Computed values

Within HSE06, AlGa2N3 [No. 156] (at a pressure of 20 GPa) is found to have a calculated minimum direct energy gap of 4.276 eV. Experiment gives AlGa2N3 (alloy, P63mc) a band gap of 4.09 eV (film, photoluminescence peak).
η-Sn4Au [No. 68] (uniaxially strained by +3% along [100]) was studied in GGA-PBEsol, where its lowest optical phonon frequency at Γ (imaginary shown as negative) equals 27.95 cm-1.
Ir3NaB [No. 191] was studied in mBEEF, where its formation energy from the elements equals 0.06 eV atom⁻¹.
CuZrY [No. 129] was studied in r²SCAN, where its mass per unit volume equals 5.963 g/cm^3, its mean distance to the closest neighbouring atom equals 2.700 Å, its a-axis lattice constant equals 4.491 Å, its c-axis length equals 6.729 Å and its mean bond length between the Zr site and its 4 nearest neighbours equals 2.709 Å.
InCu4Lu [No. 216] (ε_biax = +1.2% in the (001) plane) was studied in r²SCAN+SOC, where its V/N equals 15.1 Å^3/atom.
CuSnBi [F-43m] was studied in LDA (remark: without LO-TO splitting), where its highest optical phonon frequency at Γ equals 112 cm-1.
Within r²SCAN, Sc2S2O6ClF [No. 6] (cell parameters taken from Sc2Se2O6ClF) is found to have a lowest optical phonon frequency at Γ (imaginary shown as negative) of 78.26 cm-1, an average high-frequency dielectric constant of 3.008 and an orientationally averaged refractive index in the long-wavelength limit of 1.734.
Within SevenNet-l3i5 (machine-learned potential), Zn2MgSe3 [No. 36] is found to have a bulk modulus B of 52 GPa.
SnLiRbCl6 [No. 149] (ε_biax = +0.8% in the (0001) plane) was studied in r²SCAN, where its elastic strain energy equals 0.346 meV per atom and its avg. in-plane stress (+ = tension) equals 0.224 GPa.
Within M11-L, AlSBr [No. 12] (cell parameters taken from AlSCl) is found to have a calculated VBM–CBM gap of 3.74 eV.
Within rVV10, SnKHI2 [No. 11] is found to have a V/N of 32.6 Å^3/atom.
MgCaSe2 [R3m] was studied in PET-OMat-S (machine-learned potential), where its G_VRH equals 5.86 GPa, its Hill Young's modulus EH equals 16.67 GPa, its elastic tensor component C11 equals 47.62 GPa, its elastic tensor component C12 equals 28.81 GPa, its elastic tensor component C13 equals 28.35 GPa and its elastic tensor component C33 equals 60.16 GPa.
Sn3SiS8 [P-4] was studied in r²SCAN (remark: doubtful), where its mh* (harmonic average over directions) equals 1.919 mₑ.
WZr5 [No. 12] was studied in HSE06 (remark: without LO-TO splitting), where its highest optical phonon frequency at Γ equals 204 cm-1.
ordered CdSi0.5Ge0.5P0.5As1.5 [No. 1] was studied in HSE06, where its V/N equals 23.9 Å^3/atom.
Within HISS, BaCu2Bi2 [P4/nmm] is found to have a lowest optical phonon frequency at Γ (imaginary shown as negative) of 24.19 cm-1.
ScY4 [No. 87] (cell parameters taken from La4Sc) was studied in WC, where its density of states N(E) averaged over approximately EF ± 0.2 eV equals 1.999 states/eV per atom.
AlGa2As3 [No. 20] was studied in HSE06, where its calculated VBM–CBM gap equals 1.84 eV.
ordered ZnGe0.5Si0.5N2 [No. 6] was studied in HSE06, where its calculated VBM–CBM gap equals 1.98 eV.
Within LDA, stannite-type ZnAg2GeS4 is found to have a calculated VBM–CBM gap of 0.40 eV. As measured, it has a band gap of 2.5 eV (tetragonal).
HfPt2Zn [P4/mmm] was studied in LDA, where its density of states N(E) averaged over approximately EF ± 0.2 eV equals 0.565 states/eV per atom.
Within HSE12s, SnZr2S5Se [No. 156] (at a pressure of 3 GPa) is found to have a calculated VBM–CBM gap of 1.06 eV.
CaS3 (calcium trisulfide) [No. 113] was studied in HSE06, where its CBM effective mass equals 0.50 mₑ.
ordered In0.25Ga0.75Te0.75S0.25 [No. 156] (at a pressure of 2 GPa) was studied in r²SCAN+D3(BJ) (remark: without LO-TO splitting), where its highest optical phonon frequency at Γ equals 302 cm-1.